Q: What does DFT-r2SCAN give for wolframite-type NiMoO4 (#13)?
A: The largest atomic magnetic moment is 1.60 Bohr magnetons, the saturation magnetization is 0.00 T and the magnetic energy difference ΔE = E_other − EFM (lowest-energy other order) is -22 meV per magnetic atom.
In experiments on NiMoO4 (C2/m), the ordered moment is 1.62 μB (for Ni, 1.5 K, neutron powder diffraction).

Q: What does r2SCAN+U give for monoclinic F5 Mo1 Sn1 (#15)?
A: The largest atomic magnetic moment is 1.75 Bohr magnetons, the saturation magnetization is 0.00 T and the magnetic energy difference ΔE = E_other − EFM (lowest-energy other order) is -4 meV per magnetic atom.

Q: What does DFT-r2SCAN give for hexagonal FeGe (P6/mmm) (remark: the magnetic order is undecided)?
A: The largest atomic magnetic moment is 2.34 Bohr magnetons, the saturation magnetization is 0.00 T, the magnitude of the spin polarisation of the Fermi-level density of states is 0.00 % and the magnetic energy difference ΔE = E_other − EFM (lowest-energy other order) is -1 meV per magnetic atom.
Experiment gives it an ordered moment of 1.5 μB (B35-type hexagonal kagome (CoSn type), single crystal, for Fe, neutron scattering). Experiment gives FeGe (P213) a net moment of 0.5 μB/atom (on a bulk sample).

Task: estimate the DFT-r2SCAN result for Y3WO7 (C2221) (remark: the magnetic order is undecided).
Answer: largest atomic magnetic moment 0.42 Bohr magnetons, saturation magnetization 0.08 T and magnetic energy difference ΔE = E_other − EFM (lowest-energy other order) 0.0 meV per magnetic atom

Task: estimate the DFT-HSE06 result for cubic La1 Mn3 O12 Rh4 (#204).
Answer: largest atomic magnetic moment 3.32 Bohr magnetons, saturation magnetization 0.00 T and magnetic energy difference ΔE = E_other − EFM (lowest-energy other order) -10 meV per magnetic atom

Q: What does DFT-r2SCAN give for orthorhombic Gd1 Mo2 O8 Rb1 (#60) (remark: the magnetic order is undecided)?
A: The largest atomic magnetic moment is 6.87 Bohr magnetons, the saturation magnetization is 0.00 T and the magnetic energy difference ΔE = E_other − EFM (lowest-energy other order) is 0.0 meV per magnetic atom.

Q: What does DFT-r2SCAN give for TaFeSi2 (Pbam)?
A: The largest atomic magnetic moment is 1.01 Bohr magnetons, the saturation magnetization is 0.00 T, the magnitude of the spin polarisation of the Fermi-level density of states is 0.00 % and the magnetic energy difference ΔE = E_other − EFM (lowest-energy other order) is -5 meV per magnetic atom.

Q: What does DFT-r2SCAN give for tetragonal Sn1 Ti2 (#140)?
A: The largest atomic magnetic moment is 0.74 Bohr magnetons, the saturation magnetization is 0.00 T, the magnitude of the spin polarisation of the Fermi-level density of states is 0.00 % and the magnetic energy difference ΔE = E_other − EFM (lowest-energy other order) is -45 meV per magnetic atom.

Q: What does DFT-r2SCAN give for rhombohedral Mg2 Ni8 Pd1 Pr1 (#166) (remark: 4f moments left out)?
A: The largest atomic magnetic moment is 0.48 Bohr magnetons, the saturation magnetization is 0.23 T, the magnitude of the spin polarisation of the Fermi-level density of states is 55 % and the magnetic energy difference ΔE = E_other − EFM (lowest-energy other order) is 5 meV per magnetic atom.

Task: estimate the DFT-r2SCAN result for triclinic Al13 Fe2 (#2).
Answer: largest atomic magnetic moment 2.06 Bohr magnetons, saturation magnetization 0.00 T, magnitude of the spin polarisation of the Fermi-level density of states 0.00 % and magnetic energy difference ΔE = E_other − EFM (lowest-energy other order) -20 meV per magnetic atom

Q: What does DFT-r2SCAN give for MnFe4Al (P-1)?
A: The largest atomic magnetic moment is 3.38 Bohr magnetons, the saturation magnetization is 2.12 T, the magnitude of the spin polarisation of the Fermi-level density of states is 38 % and the magnetic energy difference ΔE = E_other − EFM (lowest-energy other order) is 56 meV per magnetic atom.

Q: What does DFT-HSE06 give for orthorhombic Li1 Ni1 O4 Sn1 (#74) (remark: the magnetic order is undecided)?
A: The largest atomic magnetic moment is 0.89 Bohr magnetons, the saturation magnetization is 0.15 T and the magnetic energy difference ΔE = E_other − EFM (lowest-energy other order) is 0.0 meV per magnetic atom.

Task: estimate the DFT-PBEsol result for Ni7Cu3 (C2/m).
Answer: largest atomic magnetic moment 0.49 Bohr magnetons, saturation magnetization 0.35 T, magnitude of the spin polarisation of the Fermi-level density of states 64 % and magnetic energy difference ΔE = E_other − EFM (lowest-energy other order) 17 meV per magnetic atom
Experiment gives Cu0.3Ni0.7 (alloy) a saturation magnetisation of 0.17 T (150 K, 23.4 nm thick film, at 4.5 kOe, polarized neutron reflectometry).

Q: What does HSE06+D3 give for orthorhombic F48 Mo7 V1 (#71) (remark: the magnetic order is undecided)?
A: The largest atomic magnetic moment is 0.27 Bohr magnetons and the saturation magnetization is 0.01 T.

Q: What does DFT-r2SCAN give for Mn2Ru7 (P-3m1)?
A: The largest atomic magnetic moment is 3.02 Bohr magnetons, the saturation magnetization is 0.35 T, the magnitude of the spin polarisation of the Fermi-level density of states is 20 % and the magnetic energy difference ΔE = E_other − EFM (lowest-energy other order) is 12 meV per magnetic atom.

Task: estimate the DFT-r2SCAN result for trigonal C1 Sc3 (#164) (remark: the magnetic order is undecided).
Answer: largest atomic magnetic moment 0.51 Bohr magnetons, saturation magnetization 0.07 T, magnitude of the spin polarisation of the Fermi-level density of states 0.00 % and magnetic energy difference ΔE = E_other − EFM (lowest-energy other order) 1.7 meV per magnetic atom

Q: What does r2SCAN+U give for orthorhombic O7 Ta2 U1 (#74)?
A: The largest atomic magnetic moment is 1.61 Bohr magnetons, the saturation magnetization is 0.00 T and the magnetic energy difference ΔE = E_other − EFM (lowest-energy other order) is -8 meV per magnetic atom.

Q: What does r2SCANh give for CoAl2O4 spinel?
A: The largest atomic magnetic moment is 2.48 Bohr magnetons, the saturation magnetization is 0.00 T and the magnetic energy difference ΔE = E_other − EFM (lowest-energy other order) is -13 meV per magnetic atom.
When it is measured, the ordered moment is 1.9 μB (spinel, for Co, collinear, along [001]).

Task: estimate the r2SCAN+U result for monoclinic Ca1 Cr1 Nb1 O6 Sr1 (#7).
Answer: largest atomic magnetic moment 2.38 Bohr magnetons, saturation magnetization 0.00 T and magnetic energy difference ΔE = E_other − EFM (lowest-energy other order) -17 meV per magnetic atom

Q: What does r2SCAN+U give for LuVO3 perovskite?
A: The largest atomic magnetic moment is 1.52 Bohr magnetons, the saturation magnetization is 0.43 T and the magnetic energy difference ΔE = E_other − EFM (lowest-energy other order) is 5 meV per magnetic atom.
Experimentally, LuVO3 (Pnma) has an ordered moment of 1.18 μB (distorted perovskite, for V, 4.2 K, neutron diffraction).

Task: estimate the DFT-r2SCAN result for orthorhombic Ce1 Ga4 (#74).
Answer: largest atomic magnetic moment 0.88 Bohr magnetons, saturation magnetization 0.00 T, magnitude of the spin polarisation of the Fermi-level density of states 0.00 % and magnetic energy difference ΔE = E_other − EFM (lowest-energy other order) -11 meV per magnetic atom

Task: estimate the DFT-r2SCAN result for orthorhombic LuNiO3.
Answer: largest atomic magnetic moment 1.33 Bohr magnetons, saturation magnetization 0.23 T and magnetic energy difference ΔE = E_other − EFM (lowest-energy other order) 12 meV per magnetic atom
When LuNiO3 (Pnma) is measured, the ordered moment is 1.4 μB (for Ni, the larger of two Ni sites' moments, at 2 K, by neutron diffraction, on a powder).

Q: What does DFT-r2SCAN give for cubic Al1 Co1 Fe2 (#216)?
A: The largest atomic magnetic moment is 2.76 Bohr magnetons, the saturation magnetization is 1.54 T, the magnitude of the spin polarisation of the Fermi-level density of states is 56 % and the magnetic energy difference ΔE = E_other − EFM (lowest-energy other order) is 100 meV per magnetic atom.

Task: estimate the DFT-r2SCAN result for L10 CoPt.
Answer: largest atomic magnetic moment 2.20 Bohr magnetons, saturation magnetization 1.07 T, magnitude of the spin polarisation of the Fermi-level density of states 59 % and magnetic energy difference ΔE = E_other − EFM (lowest-energy other order) 25 meV per magnetic atom
Experimentally, it has an ordered moment of 1.7 μB (for Co, on a powder) and a net moment of 1.2 μB/atom.